Calculated properties

DFT-LDA run on MoSeTe in P-3m1 finished: directionally averaged hole effective mass (harmonic mean) = 1.181 m_e
DFT-LDA run on intermetallic Fe3Co2 in R-3m, (0001) slab, 4.1 Å film finished: largest on-site spin moment = 2.553 Bohr magnetons
HSE06 hybrid DFT run on SeTe5 in C2, (100) slab, 11.8 Å film finished: EA = 4.4 eV
r2SCAN meta-GGA run on ilmenite-type MnNiO3 (remark: not the ground state) finished: net magnetization = 1.0 μB/atom [measured: saturation moment per atom = 0.088 μB (298 K, room temperature, not ground state)]
TPSS run on G-phase Al12Mn, germanium-on-aluminum substitution, 1 in 24 finished: N(E) within ~0.4 eV of EF = 0.303 states/eV per atom
DFT (PBEsol) run on copper oxide (CuO) in P4_2/mmc finished: N(E) within ~0.2 eV of EF = 0.561 states/eV per atom, mean carrier speed at the Fermi energy = 2.953 10⁵ m/s
DFT (PBEsol) run on C2SiW in P3m1, iron-on-tungsten substitution, 25% Fe finished: N(E) within ~0.4 eV of EF = 0.350 states/eV per atom, spin polarization ratio near the Fermi energy = -13.48 %, total magnetic moment per cell = 1.621 Bohr magnetons, largest on-site spin moment = 1.547 Bohr magnetons
DFT (PBEsol) run on delta3-MoN, carbon-on-nitrogen substitution (site 2 of 2), 1 in 16 finished: N(E) within ~0.4 eV of EF = 0.439 states/eV per atom
DFT (PBEsol) run on barium manganese phosphide (BaMn2P2) in I4/mmm finished: N(E) within ~0.2 eV of EF = 0.631 states/eV per atom, spin polarization ratio near the Fermi energy = -38.11 %, largest on-site spin moment = 1.368 Bohr magnetons [measured: BaMn2P2 (ThCr2Si2-type tetragonal, I4/mmm): ordered moment = 4.2 μB (powder, for Mn, neutron diffraction)]
DFT (PBE) run on ordered Ge2.5Si1.5C in Cm, (010) slab, 3.7 Å film finished: EA = 4.3 eV
PBE+rVV10L run on face-centered cubic Pd, (110) slab, 9.6 Å film (remark: doubtful: the average over energy may be far from the value at the Fermi level itself, and can even change the other way) finished: N(E) within ~0.2 eV of EF = 2.271 states/eV per atom
DFT (PBEsol) run on intermetallic Cu3Sn, (0001) film, about 8 Å thick, with Ga for the outermost Sn finished: N(E) within ~0.2 eV of EF = 0.444 states/eV per atom
DFT (PBE) run on ordered HfTa0.5Nb0.5C2 in P4/mmm finished: lattice parameter a = 3.228 Å, lattice parameter c = 9.108 Å, density = 11.88 g/cc, avg. NN distance rNN = 2.262 Å, shortest interatomic contact = 2.250 Å
PBE+D3 run on BiSbSeTe2 in R3m, sheet, 1 layer (remark: doubtful) finished: VBM depth below vacuum = 5.2 eV
MACE-MPA-0 (machine-learned potential) run on CN2NbTa2 in Amm2, (010) slab, 18.3 Å film finished: surface energy = 2.5 J/m²
PBE0@PBE run on Sb2SeTe2 in R3m finished: theoretical minimum direct band gap = 0.627 eV [measured: Sb2SeTe2 (alloy, R-3m): band gap = 0.42 eV (98 K, FTIR)]
DFT (PBEsol) run on ordered Mg0.25Zn0.75SiO3 in C2 finished: density = 3.107 g/cc, avg. NN distance rNN = 1.688 Å, lattice parameter a = 10.88 Å, unit-cell edge length b = 10.90 Å, lattice parameter c = 5.476 Å, lattice angle β of the conventional cell = 120.2 degrees
DFT (PBE) run on In2Al3AsSb4 in Cm, neutral Sb-on-Al antisite (site 1 of 3), 30-atom cell, from the pure elements finished: E_f = 1.6 eV
r2SCAN meta-GGA run on ordered Mg0.5Zn0.5O in I4_1/amd, neutral oxygen vacancy, 32-atom cell finished: theoretical widest band gap in the vicinity of the Fermi level = 1.858 eV, theoretical energy of the lowest unoccupied state relative to the highest occupied state = 1.858 eV [measured: Mg0.5Zn0.5O (alloy, P63mc): band gap = 4.5 eV (film)]
DFT (PBE) run on cobalt sulfide (Co3S4) in I4_1/amd, gallium-on-cobalt substitution (4-fold site), 1 in 12 finished: substitution energy = -0.1 eV
MACE-MPA-0 (machine-learned potential) run on cadmium titanium oxide (Cd2Ti3O8) in R-3m finished: Voigt–Reuss–Hill shear modulus = 46.89 GPa, Young's modulus (Voigt–Reuss–Hill average) = 126.1 GPa, single-crystal elastic constant C11 = 251.0 GPa, single-crystal elastic constant C12 = 105.7 GPa, single-crystal elastic constant C13 = 87.03 GPa, single-crystal elastic constant C33 = 176.0 GPa
DFT (PBE) run on intermetallic Ca2HgSn in I4/mmm finished: lattice parameter a = 5.461 Å, lattice parameter c = 7.642 Å, density = 5.821 g/cc, avg. NN distance rNN = 3.332 Å, mean bond length at the Ca site for 8-fold coordination = 3.332 Å
DFT (PBE) run on CuLaOTe in P4/nmm, (100) slab, 8.4 Å film finished: VBM depth below vacuum = 3.2 eV
rev-vdW-DF2 run on strontium magnesium selenide (SrMgSe2) in P4/mmm (remark: doubtful: the cell and its end members may not have kept one structure) finished: enthalpy of mixing ΔH_mix from the Fm-3m end members MgSe and SrSe = 137.0 meV atom⁻¹